Computed values

Compound	Space group	Theory	Volume [Å³/atom]	expt.
Zn₂In(BO₃)Cl₂	R3	r²SCAN	21.9	-
TaNbSn	Cmcm	r²SCAN	19.1	-
K2SrMgI6	Cmc21	r²SCAN	44.9	-
ZrSnO₃	R3̄c	r²SCAN	13.9	-
LaOBr₃	P2₁	r²SCAN+rVV10	25.7	-
MgPtCd₂	Fm3̄m	r²SCAN	18.0	-
tetragonal PdO	P42/mmc	r²SCAN	12.5	volume = 12.23 Å³/atom (diffraction)
HgInTe2Br	Pmn21	r²SCAN+rVV10	35.7	-
LuCuTe₂	P2₁/m	r²SCAN+rVV10	26.4	-
LiGa	Pm-3m	r²SCAN	14.9	LiGa (Fd-3m): volume = 14.54 Å³/atom (diffraction)
SrNi₂Si₂	I4/mmm	r²SCAN	16.6	-
LuBi2ReO8	Cm	r²SCAN	19.4	-
Cs₂PoSeS	Imm2	PBEsol	35.3	-
WOBr₃	P4₂nm	r²SCAN	27.1	-
Ca₂GaGeN	P2₁/m	r²SCAN	20.2	-
Na₂CS₃	C2/c	r²SCAN+rVV10	25.4	-